DFT results

HSE06 hybrid DFT gives PbTaNbV$_2$O$_{11}$ [#160] (+2% biaxial strain in (0001), no Poisson relaxation) a theoretical smallest direct gap of 3.843 eV. HSE06 hybrid DFT gives In$_3$Ga$_2$P$_3$Sb$_2$ [#44] a theoretical smallest direct gap of 0.513 eV. HSE06 hybrid DFT gives BaTi$_2$O$_5$ [#12] (pressurized to 4 GPa) a theoretical smallest direct gap of 3.865 eV. DFT (PBEsol) gives orthorhombic AgAlO$_2$ (-0.5% isotropic strain within the (001) plane) a theoretical smallest direct gap of 0.959 eV. mBJ gives KSbF4 [C2] a theoretical smallest direct gap of 5.652 eV. HSE06 hybrid DFT predicts that Sc$_3$Y$_2$Ga$_2$N$_7$ [#160] (pressurized to 12 GPa) has a theoretical smallest direct gap of 1.994 eV. evGW0@r2SCAN predicts that 2H-YCuO$_2$ [#194] (+1.2% isotropic strain within the (10-10) plane) has a theoretical smallest direct gap of 3.990 eV. DSH gives InGaZnO$_4$ [#160] a theoretical smallest direct gap of 4.109 eV. As measured, InGaZnO4 (R-3m) has a band gap of 3.5 eV (single crystal). HSE06 hybrid DFT predicts that SrPbHf$_2$O$_6$ [#44] (-0.75% isotropic strain within the (100) plane) has a theoretical smallest direct gap of 4.876 eV, a median photon energy hν for optical transitions of 8.994 eV, a strain energy E$_s$ of 1.874 meV atom⁻¹ and an average in-plane stress (σ$_{xx}$ + σ$_{yy}$)/2 (tensile > 0) of -2.700 GPa. r2SCAN+rVV10 predicts that BN [#187] (uniaxial [1-100] strain of +3%) has a theoretical smallest direct gap of 4.951 eV. As measured, BN (hexagonal (layered), P63/mmc) has a smallest direct gap of 6.42 eV (film, 300 K, photocurrent excitation spectroscopy). r2SCAN meta-GGA predicts that K2Al2S3Te [C2] (on the lattice of Ag2Al2S3Te) has a theoretical smallest direct gap of 3.551 eV. HSE06 hybrid DFT predicts that Cd2Mg4S3Se3 [P3m1] has a theoretical smallest direct gap of 2.490 eV and a hole eff. mass (directional harmonic avg.) of 0.519 m_0. HSE06+D3(BJ) gives C$_8$H$_{18}$N$_4$O$_6$ [#14] (pressurized to 2 GPa) a theoretical smallest direct gap of 5.069 eV. DFT (PBEsol) predicts that Pb$_6$S$_5$Se [#12] (uniaxial [100] strain of +1.6%) (remark: doubtful: the gap is so narrow that the bands may be crossed or inverted) has a theoretical smallest direct gap of 0.195 eV. HSE06+D3(BJ) predicts that ScSeF [#12] (in the unit cell of InSeF) has a theoretical smallest direct gap of 3.523 eV. B3PW91 predicts that C$_2$H$_8$ZnN$_2$O$_4$Te$_2$ [#14] (pressurized to 8 GPa) has a theoretical smallest direct gap of 3.310 eV. HSE06 hybrid DFT gives Cu3AgZn2Si2Te8 [C2] (+0.5% biaxial strain in the (010) plane) a theoretical smallest direct gap of 1.007 eV and a median photon energy hν for optical transitions of 4.427 eV. HSE06 hybrid DFT gives GaSnO3 [P-31m] a theoretical smallest direct gap of 2.912 eV. evGW0@PBEsol predicts that ScGe$_2$SbTe$_5$ [#156] (-1% isotropic strain within the (0001) plane) has a theoretical smallest direct gap of 0.635 eV. DFT (PBEsol) gives Al4CO4 [Cmc21] (+2% biaxial strain in the (001) plane) a theoretical smallest direct gap of 3.672 eV. HSE06 hybrid DFT gives B6PBi3Sb2 [P3m1] (+1.6% uniaxial strain along [1-100]) a theoretical smallest direct gap of 0.441 eV, a strain energy E$_s$ of 2.808 meV atom⁻¹ and an axial stress under uniaxial loading (tensile positive) of 3.264 GPa. r2SCAN meta-GGA predicts that Mg$_2$LaZnAs$_3$ [#194] (in the unit cell of Mg$_2$LaZnP$_3$) has a theoretical smallest direct gap of 1.454 eV. r2SCAN+rVV10 predicts that GeO$_2$ [#12] has a theoretical smallest direct gap of 4.383 eV. In experiments on GeO2 (rutile, P42/mnm), the band gap is 4.68 eV. r2SCAN0 gives Rb3TeO3F3 [R3] (on the lattice of Cs3TeO3F3) a theoretical smallest direct gap of 5.364 eV. r2SCANh predicts that KNa$_4$Cl$_5$ [#71] has a theoretical smallest direct gap of 6.397 eV. r2SCAN meta-GGA predicts that SrTaNO2 [Pmc21] (+2% uniaxial strain along [010], other dimensions held) has a theoretical smallest direct gap of 1.665 eV. Experiment gives unstrained SrTaNO2 (tetragonal perovskite, I4/mcm) a band gap of 2.1 eV (powder, diffuse reflectance). DFT (PBEsol) gives CuAsS [#60] (remark: doubtful: the gap is so narrow that the bands may be crossed or inverted) a theoretical smallest direct gap of 0.236 eV. HSE06 hybrid DFT predicts that TiSnPtS$_6$ [#156] has a theoretical smallest direct gap of 1.257 eV. rVV10 predicts that C$_{12}$H$_6$N$_2$O$_2$S [#14] has a theoretical smallest direct gap of 2.198 eV. RS-DDH gives tellurite (TeO$_2$) (-4.5% biaxial strain in (001), no Poisson relaxation) a theoretical smallest direct gap of 3.501 eV. Experiment gives unstrained TeO2 (Pbca) an optical gap of 3.7 eV (optical absorption). HSE06 hybrid DFT predicts that CdZrF$_6$ [#163] (in the unit cell of ZnZrF$_6$) has a theoretical smallest direct gap of 8.108 eV. HSE06+D3(BJ) gives C$_6$H$_{16}$Cu$_2$N$_2$O$_{12}$ [#2] (pressurized to 0.5 GPa) a theoretical smallest direct gap of 0.751 eV.